Calculated properties

Formula & Symmetry & Method & E_form [eV/atom] & experiment \\
\hline
Ta₂W₃Mo₂ & R3̄m, no. 166 & r2SCAN meta-GGA & -0.13 & - \\
SrAuAl4Ge2 & P4/mmm & r2SCAN meta-GGA & -0.44 & - \\
Sr₁₆Y₇Bi₈RhO₄₈ & P1̄, no. 2 & r²SCANh & -2.56 & - \\
Cu₂Mg₁₁O₁₃ & C2/m, no. 12 & r2SCAN meta-GGA & -2.63 & - \\
VMoO₅ & P4/n, no. 85 & r²SCAN+U+rVV10 & -2.13 & - \\
CaV4O9 & P4/n & r²SCAN+U & -2.66 & - \\
RbHfTiN₃ & Cmcm, no. 63 & r2SCAN meta-GGA & -1.44 & - \\
Cd₄BeSe₅ & I4̄, no. 82 & r²SCAN+rVV10 & -0.76 & - \\
larnite (Ca₂SiO₄) & - & r²SCAN+rVV10 & -3.37 & formation enthalpy = -2255 kJ/mol (β (larnite), 298.15 K) \\
pseudocubic Si₃P₄ & P4̄3m, no. 215 & r²SCAN+rVV10 & -0.15 & - \\
Cd3ZnS4 & P-43m & r2SCAN meta-GGA & -0.84 & - \\
Sc₆Se₂S & P2₁/c, no. 14 & r²SCAN+rVV10 & -1.26 & - \\
ordered MgTe₀.₇₅Se₀.₂₅ & P4̄m2, no. 115 & HSE06+D3 & -1.07 & - \\
Ca₄Sb₂Te & I4̄2d, no. 122 & r2SCAN meta-GGA & -1.44 & - \\
Rb₄ThO₄ & C2/m, no. 12 & r2SCAN meta-GGA & -2.17 & - \\
monticellite (CaMgSiO₄) & Pnma, no. 62 & r²SCAN+rVV10 & -3.26 & formation enthalpy = -2263.1 kJ/mol (monticellite, 298 K) \\
Li₆MgNi₇O₁₆ & P1̄, no. 2 & r2SCAN meta-GGA & -1.54 & - \\
Y₂Cu₂Pb & P4/mbm, no. 127 & r2SCAN meta-GGA & -0.42 & - \\
Ba2BiIrO6 & R-3 & r²SCAN+rVV10 & -1.97 & - \\
LiEu₂Mg & P4/mmm, no. 123 & r²SCAN+rVV10 & -0.02 & - \\
Mg₃₁CrO₃₂ & P4/mmm, no. 123 & r²SCAN0 & -2.98 & - \\
Nb₈Mo₇SbO₃₂ & Fmm2, no. 42 & HSE06 hybrid DFT & -2.25 & - \\
Ti15SnS32 & R-3m & r²SCANh & -1.45 & - \\
Ta₂Nb₃O₁₂ & Pbcn, no. 60 & r2SCAN meta-GGA & -2.86 & - \\
TlAs3O8 & P-3 & HSE06 hybrid DFT & -1.14 & - \\
Ca₂Cu & Pnma, no. 62 & rev-vdW-DF2 & -0.14 & - \\
pyrochlore Sm₂Sn₂O₇ & - & HSE06 hybrid DFT & -2.64 & formation enthalpy = -3059 kJ/mol (drop solution calorimetry with the oxides' enthalpies) \\
Cu2MgSiSe3S & Cm & HSE06 hybrid DFT & -0.73 & - \\
Y₄SeS₂ & R3̄m, no. 166 & r2SCAN meta-GGA & -1.88 & - \\
Na₈Tl₇PbNi₈F₄₈ & P312, no. 149 & HSE06 hybrid DFT & -2.30 & - \\
Gd₃ScO₆ & Cmc2₁, no. 36 & r2SCAN meta-GGA & -3.71 & - \\
beta′-CuZn & - & r²SCAN+rVV10 & -0.11 & formation enthalpy = -23.45 kJ/mol (β′, 298 K) \\